Simulation summary

compound; space group; case; method; bulk modulus [GPa]; experiment
rock-salt SrS; -; -; r2SCAN; 52; bulk modulus 58 GPa (powder)
TaW3; Ama2; -; PET-OMat-S (machine-learned potential); 257; -
Zr2TiSiO8; Cmmm; -; MACE-MPA-0 (machine-learned potential); 208; -
Sr4BiNbO8; C2/m; -; SevenNet-l3i5 (machine-learned potential); 86; -
LiInO2; P-6m2; -; PBE; 114; -
ZrZn; Pm-3m; -; PET-OMat-S (machine-learned potential); 104; -
CuAu-I ordered In0.5Ga0.5As; P-4m2; -; PET-MAD-S 1.6+D3(BJ) (machine-learned potential); 60; -
GeSSe; P3m1; -; PET-MAD-S 1.6+D3(BJ) (machine-learned potential); 39; -
ordered AlAs0.75Sb0.25; Cm; -; MACE-MPA-0 (machine-learned potential); 71; -
vacancy-ordered double perovskite Cs2SnCl6; Fm-3m; -; LDA; 21; -
antiperovskite Sc3InB; -; -; PBEsol; 82; -
Th2N2Se; I4/mmm; -; PBEsol; 88; -
BCT-ZnO; -; -; PBE+D3(BJ); 124; ZnO (wurtzite, P63mc): bulk modulus 143.58 GPa (single crystal, 293 K, adiabatic, Hill average, ultrasonic pulse)
HfC; Fm-3m; using the HfN cell parameters; PBE; 318; unstrained HfC (rock salt, Fm-3m): bulk modulus 243 GPa (single crystal, from measured single-crystal elastic constants)
Ga4AlAs5; I-4; -; PET-OMat-S (machine-learned potential); 61; -
ordered In0.5Al0.5Sb; P-4m2; -; PET-OMat-S (machine-learned potential); 43; -